{"compound": "YFe2Si2", "space_group": "I4/mmm", "method": "vdW-DF3-opt2", "remark": "without LO-TO splitting", "maximum zone-center phonon frequency (no LO-TO splitting) [1/cm]": 428}
{"compound": "Pb2CdSn3S6", "space_group": "C2/m", "method": "SevenNet-l3i5 (machine-learned potential)", "remark": "without LO-TO splitting", "maximum zone-center phonon frequency (no LO-TO splitting) [1/cm]": 245}
{"compound": "Li₂InGaTe₄", "space_group": "I-4", "method": "PBEsol", "remark": "without LO-TO splitting", "maximum zone-center phonon frequency (no LO-TO splitting) [1/cm]": 335}
{"compound": "KLaS₂", "space_group": "R-3m", "system": "under uniaxial strain of -3% in the [1-100] direction", "method": "HSE06", "remark": "without LO-TO splitting", "maximum zone-center phonon frequency (no LO-TO splitting) [1/cm]": 250}
{"compound": "Ca₂HgP₂", "space_group": "I4/mmm", "method": "BLYP", "remark": "without LO-TO splitting", "maximum zone-center phonon frequency (no LO-TO splitting) [1/cm]": 326}
{"compound": "W3Te4", "space_group": "P63/m", "system": "-1.5% uniaxial strain along [1-100]", "method": "r²SCAN", "remark": "without LO-TO splitting", "maximum zone-center phonon frequency (no LO-TO splitting) [1/cm]": 207}
{"compound": "HfFe₅", "space_group": "F-43m", "system": "under 5 GPa", "method": "HISS", "remark": "without LO-TO splitting", "maximum zone-center phonon frequency (no LO-TO splitting) [1/cm]": 410}
{"compound": "FrCs₂I₃Br₆", "space_group": "C2/m", "method": "PBEsol", "remark": "without LO-TO splitting", "maximum zone-center phonon frequency (no LO-TO splitting) [1/cm]": 180}
{"compound": "CaAuInGa", "space_group": "C2/m", "system": "under 1.5 GPa", "method": "PBEsol", "remark": "without LO-TO splitting", "maximum zone-center phonon frequency (no LO-TO splitting) [1/cm]": 210}
{"compound": "Si₂CN₄", "space_group": "Aea2", "method": "r2SCAN+D3(BJ)-ATM", "remark": "without LO-TO splitting", "maximum zone-center phonon frequency (no LO-TO splitting) [1/cm]": 2340}
{"compound": "MnFe₂Ni", "space_group": "I4/mmm", "system": "+2% (001) biaxial strain", "method": "PBEsol", "remark": "doubtful; without LO-TO splitting", "maximum zone-center phonon frequency (no LO-TO splitting) [1/cm]": 259}
{"compound": "H", "space_group": "Pa-3", "system": "at 2 GPa", "method": "HSE06+D3", "remark": "without LO-TO splitting", "maximum zone-center phonon frequency (no LO-TO splitting) [1/cm]": 4368, "experiment": "H2 (P63/mmc) at ambient pressure: highest zone-centre phonon = 4150 cm⁻¹ (coherent Raman spectroscopy of the Q1(0) vibron)"}
{"compound": "CaAgIn", "space_group": "I4/mmm", "method": "PET-OMat-S (machine-learned potential)", "remark": "without LO-TO splitting", "maximum zone-center phonon frequency (no LO-TO splitting) [1/cm]": 175}
{"compound": "Mg₂Hg₄Se₃S₃", "space_group": "P1", "method": "PBEsol", "remark": "without LO-TO splitting", "maximum zone-center phonon frequency (no LO-TO splitting) [1/cm]": 347}
{"compound": "Sc₂SbBi", "space_group": "P6₃/mmc", "system": "+0.5% (0001) biaxial strain", "method": "SevenNet-l3i5 (machine-learned potential)", "remark": "without LO-TO splitting", "maximum zone-center phonon frequency (no LO-TO splitting) [1/cm]": 200}
{"compound": "CrRh", "space_group": "P4/mmm", "method": "r²SCAN", "remark": "without LO-TO splitting", "maximum zone-center phonon frequency (no LO-TO splitting) [1/cm]": 203}
{"compound": "Ga3AlP2As2", "space_group": "P3m1", "system": "+2.4% uniaxial strain along [1-100], other dimensions held", "method": "r²SCAN", "remark": "without LO-TO splitting", "maximum zone-center phonon frequency (no LO-TO splitting) [1/cm]": 410}
{"compound": "Cd4Hg2S3TeSe2", "space_group": "Cm", "system": "-3.6% biaxial strain in the (001) plane", "method": "Stillinger-Weber (force field)", "remark": "without LO-TO splitting", "maximum zone-center phonon frequency (no LO-TO splitting) [1/cm]": 363}
{"compound": "MgNiAl₂", "space_group": "Cmcm", "method": "r²SCAN", "remark": "without LO-TO splitting", "maximum zone-center phonon frequency (no LO-TO splitting) [1/cm]": 348}
{"compound": "orthorhombic TiNiSi", "space_group": "Pnma", "method": "PBEsol", "remark": "without LO-TO splitting", "maximum zone-center phonon frequency (no LO-TO splitting) [1/cm]": 436}
{"compound": "V₄SiSe₈", "space_group": "F-43m", "method": "PBEsol", "remark": "without LO-TO splitting", "maximum zone-center phonon frequency (no LO-TO splitting) [1/cm]": 377}
{"compound": "ordered In₁.₅Al₀.₅Se₃", "space_group": "R3", "system": "-1.5% (0001) biaxial strain", "method": "r²SCAN", "remark": "without LO-TO splitting", "maximum zone-center phonon frequency (no LO-TO splitting) [1/cm]": 265}
{"compound": "LiHf₂Ti", "space_group": "P4/mmm", "method": "r²SCAN", "remark": "without LO-TO splitting", "maximum zone-center phonon frequency (no LO-TO splitting) [1/cm]": 368}
{"compound": "WV2S2Se4", "space_group": "Cm", "method": "r2SCAN+D3(BJ)", "remark": "without LO-TO splitting", "maximum zone-center phonon frequency (no LO-TO splitting) [1/cm]": 401}